Ga1 Ti1 (P4/nmm, #129); SCAN; density of states within about 0.2 eV of the Fermi level: 0.864 states/eV per atom; mean Fermi velocity: 2.720 10⁵ m/s
Nb2W3 (Fmmm), +1.5% biaxial strain in the (001) plane; DFT-PBEsol; density of states within about 0.2 eV of the Fermi level: 0.530 states/eV per atom; energy relative to the unstrained cell: 8.033 meV/atom; mean in-plane stress, positive in tension: 5.422 GPa
NiRhAsBi (P3m1); DFT-PBEsol; density of states within about 0.2 eV of the Fermi level: 0.651 states/eV per atom; mean Fermi velocity: 5.092 10⁵ m/s
F6 Mn1 W1 (R-3, #148), -1.6% biaxial strain parallel to (0001); PW91; density of states within about 0.2 eV of the Fermi level: 0.841 states/eV per atom; spin polarisation near the Fermi level: -100 %; largest spin moment on one atom: 4.564 μB
Al1 Ga1 Hg2 O4 (P-3m1, #164); DFT-PBE (remark: doubtful); density of states within about 0.2 eV of the Fermi level: 0.454 states/eV per atom
Pt2Si (P63/mmc), on the lattice of Ni2Si; DFT-PBE; density of states within about 0.2 eV of the Fermi level: 0.339 states/eV per atom
C1 Ge2 Pb1 Si2 (P3m1, #156), same cell size and shape as SnSi2CGe2; DFT-PBE; density of states within about 0.2 eV of the Fermi level: 0.272 states/eV per atom
TaRuIrCo (Pmmm), -1% biaxial strain in the (100) plane; revTPSS; density of states within about 0.2 eV of the Fermi level: 0.777 states/eV per atom; mean Fermi velocity: 4.141 10⁵ m/s
Re1 S1 Se1 (R3m, #160); LDA (VWN); density of states within about 0.2 eV of the Fermi level: 0.677 states/eV per atom; mean Fermi velocity: 3.596 10⁵ m/s
LuFeCrO4 (R3m), +1.2% uniaxial strain along [0001]; DFT-PBE; density of states within about 0.2 eV of the Fermi level: 0.617 states/eV per atom; spin polarisation near the Fermi level: -56.60 %; largest spin moment on one atom: 3.698 μB; energy relative to the unstrained cell: 0.928 meV/atom; uniaxial stress, positive in tension: 1.940 GPa
cubic LaTiO3 (Pm-3m), +2.4% biaxial strain in the (001) plane; r²SCAN+rVV10; density of states within about 0.2 eV of the Fermi level: 0.415 states/eV per atom; mean in-plane stress, positive in tension: 7.961 GPa
C1 Ge3 Pb1 Si3 (Pmm2, #25); PW91; density of states within about 0.2 eV of the Fermi level: 0.020 states/eV per atom
Co3 Cu3 V2 (C2/m, #12), under uniaxial strain of -4.5% in the [001] direction, other dimensions fixed; DFT-PBE; density of states within about 0.2 eV of the Fermi level: 0.634 states/eV per atom; energy relative to the unstrained cell: 20.46 meV/atom; uniaxial stress, positive in tension: -13.30 GPa
Pb3Si (P-4m2), on the lattice of Sn3Si; DFT (LDA); density of states within about 0.2 eV of the Fermi level: 0.165 states/eV per atom
Ca2 P1 (R-3m, #166); DFT (LDA); density of states within about 0.2 eV of the Fermi level: 0.655 states/eV per atom; mean Fermi velocity: 2.755 10⁵ m/s; Drude plasma energy (mean over directions): 2.280 eV; Drude plasma energy (in the basal plane): 2.509 eV; Drude plasma energy (along c): 1.733 eV; resistivity times mean free path, ρλ (mean over directions): 32.61 10⁻¹⁶ Ω m²
PdWS3Se (P3m1), at 3 GPa; DFT (LDA); density of states within about 0.2 eV of the Fermi level: 0.324 states/eV per atom
Sn (Ia-3); DFT-PBE; density of states within about 0.2 eV of the Fermi level: 0.257 states/eV per atom
Ag1 Al1 Cu2 (F-43m, #216), same cell size and shape as AgCu2Sn; DFT-r2SCAN; density of states within about 0.2 eV of the Fermi level: 0.280 states/eV per atom; mean Fermi velocity: 12.48 10⁵ m/s
Ga2 In1 N2 Sb1 (P3m1, #156); LAK; density of states within about 0.2 eV of the Fermi level: 0.186 states/eV per atom
Mn2 O5 Sr2 (P4/mmm, #123), magnetic moments reversed on every other (100) plane; DFT-PBEsol; density of states within about 0.2 eV of the Fermi level: 0.123 states/eV per atom; largest spin moment on one atom: 2.525 μB; energy relative to the ferromagnetic start: -79.09 meV per Mn atom [observed: Mn2 O5 Sr2 (Pbam): ordered moment = 3.44 μB (for Mn, 20 K, neutron powder diffraction)]
Ge1 O2 S2 Sn1 (Cmmm, #65); r²SCAN+rVV10 (remark: doubtful); density of states within about 0.2 eV of the Fermi level: 0.081 states/eV per atom
Ag1 Mo1 (Cmmm, #65); DFT-PBEsol; density of states within about 0.2 eV of the Fermi level: 0.699 states/eV per atom; mean Fermi velocity: 5.594 10⁵ m/s
BaZn2 (Imma), -1% biaxial strain in the (001) plane; DFT-PBE; density of states within about 0.2 eV of the Fermi level: 0.654 states/eV per atom
copper(I) fluoride (I4/mmm, #139); DFT-r2SCAN; density of states within about 0.2 eV of the Fermi level: 0.459 states/eV per atom; mean Fermi velocity: 1.974 10⁵ m/s; spin polarisation near the Fermi level: -59.66 %; largest spin moment on one atom: 0.070 μB